Computed values

1. CuMgCrTe₃ (R3m, no. 160): r²SCAN+rVV10 (remark: the magnetic order is undecided) largest atomic moment 3.28 μB, magnetisation 0.24 T, size of the spin polarisation at Fermi level 67 %, lead of parallel spins over the best other order 0.0 meV per magnetic atom
2. TiW2Mn (F-43m): DFT (r2SCAN) density 13.06 g/cm³, energy above competing phases 101 meV/atom, cohesive energy 5.96 eV/atom, states at Fermi level 0.55 per eV per atom
3. Bi4IrO9 (R3): DFT (r2SCAN) (remark: the magnetic order is undecided) net moment 0.00 μB per atom
4. L12-ordered CoNi₃: DFT (r2SCAN) energy of formation 0.02 eV per atom
5. Ti₂VCoZnSi (Cmcm, no. 63): DFT (r2SCAN) net moment 0.00 μB per atom
6. FeScRuO5 (Cc): r²SCAN+U volume 11.1 Å³ per atom
7. LiBH4 (P42/m), (001) surface: DFT (r2SCAN) (remark: perhaps lowered by a distortion) surface energy 0.10 J/m²
8. Hg₂MnF₆ (P1̄, no. 2): r²SCAN+U+rVV10 volume 14.2 Å³ per atom
9. Sc₃NbO (Pm3̄m, no. 221): DFT (r2SCAN) energy of formation -1.16 eV per atom
10. CrFeNi2 (C2/m): DFT (r2SCAN) net moment 1.14 μB per atom
11. ordered BiSbTe₀.₅Se₂.₅ (P2₁/m, no. 11): r²SCAN+rVV10 bulk modulus 23 GPa
12. Zr₂SnO₆ (P2₁/c, no. 14): r²SCAN+rVV10 calculated band gap 2.62 eV
13. Mo₂SiO₅ (I4₁md, no. 109), spin-restricted: DFT (r2SCAN) energy of formation -1.99 eV per atom
14. Al2HfS5 (P-1), no spin: r²SCAN+rVV10 energy of formation -1.38 eV per atom
15. tetragonal lutetium pyrogermanate: DFT (r2SCAN) volume 12.7 Å³ per atom [experiment: volume = 12.57 Å³/atom (diffraction)]
16. VO₂ (vanadium dioxide) (Pmn2₁, no. 31): HSE06 fit to orders, Monte Carlo Curie temperature by the fit to orders in HSE06 52 K
17. Fe₃CoN (P4/mmm, no. 123): DFT (r2SCAN) net moment 1.96 μB per atom
18. berlinite (AlPO4) (P3221): r²SCAN+rVV10 volume 12.6 Å³ per atom [experiment: volume = 12.86 Å³/atom (diffraction)]
19. SrScRhS4 (P21/m): DFT (r2SCAN) net moment 0.00 μB per atom
20. (NH₄)₃Ta₃Cl₁₀ (R3̄m, no. 166): DFT (r2SCAN) density 3.24 g/cm³, energy above competing phases -6 meV/atom, cohesive energy 3.81 eV/atom
21. Fe3(HPO4)(H2PO4)(OH)6·6H2O (P1): r²SCAN+U+rVV10 gain of the lowest order found, collinear or not, over the try's own 11.4 meV per magnetic atom, gain of a non-collinear order with the crystal held 10.6 meV per magnetic atom, angle between the nearest spins that lie on no one line 120 °, gain of a non-collinear order over the lowest collinear one 11.4 meV per magnetic atom, gain of a non-coplanar order over the lowest flat or collinear one 0.0 meV per magnetic atom, lead of the lowest order, collinear or not, over parallel spins 100 meV per magnetic atom
22. Re(NH3)2O(OH)2 (P1): hybrid DFT (HSE06) calculated band gap 0.87 eV
23. Ge₃O₅ (P2₁/c, no. 14): DFT (r2SCAN) net moment 0.00 μB per atom
24. CaSi10N14 (P3m1): DFT (r2SCAN) net moment 0.00 μB per atom
25. TiNiGe (P63mc): DFT (r2SCAN) density 7.08 g/cm³, cohesive energy 5.11 eV/atom, states at Fermi level 0.231 per eV per atom [experiment: TiNiGe (NiTiSi type, Pnma): density = 7.11 g/cm³ (293 K, X-ray density, X-ray diffraction)]
26. MgB₁₂H₉ (Cm, no. 8): DFT (r2SCAN) volume 11.7 Å³ per atom
27. HfMoRu (P4mm): DFT (r2SCAN) density 12.63 g/cm³, cohesive energy 6.59 eV/atom, states at Fermi level 0.298 per eV per atom
28. Sr₅ZnP₄ (P1, no. 1), spin-restricted: DFT (r2SCAN) calculated band gap 0.91 eV
29. Sr3Sn (P63/m): DFT (r2SCAN) net moment 0.00 μB per atom
30. NaCaGd₂Y₃O₅Br₂Cl₄ (Cm, no. 8): DFT (r2SCAN) energy of formation -2.96 eV per atom
31. Y₄Rh₆PtGe₆ (Im3̄m, no. 229): the RPA on formation and cohesion (on r²SCAN's orbitals) formation energy by the RPA -1.01 eV per atom, cohesive energy by the RPA 5.70 eV per atom
32. SiSb4 (I41/a): r²SCAN+rVV10 density 5.71 g/cm³, energy above competing phases 373 meV/atom, cohesive energy 2.83 eV/atom, states at Fermi level 0.34 per eV per atom